Computed values

We ran DFT-PBE on Pb2S6TaY (C2/m) and found that its calculated band gap is 0.7 eV. When S8Ti5Tl (C2/m) ((001) in-plane biaxial strain of -2.4%) is calculated with DFT-PBEsol, the calculated band gap is 0.0 eV. We ran r2SCAN+D3(BJ) on γ-Ge3N4 (Fd-3m) and found that its calculated band gap is 2.3 eV. We ran rSCAN on HfW2TiO8 (Pm) (-3% uniaxial strain along [010]) and found that its calculated band gap is 0.0 eV. We ran DFT-PBEsol on ZrSn2SiO8 (P3m1) and found that its calculated band gap is 2.9 eV. When Ag2InSn (P3m1) (+2% biaxial strain in the (0001) plane, other dimensions held) is calculated with DFT-PBEsol, the calculated band gap is 0.0 eV. We ran PBE0@PBE on ordered W0.5Mo0.5O3 (Pmm2) (20 GPa) and found that its calculated band gap is 2.5 eV. We ran PBE+D4 on zinc-blende HgS and found that its calculated band gap is 0.0 eV. Experiment gives HgS (F-43m) an optical gap of 0.54 eV (film, absorption edge from transmission and reflection).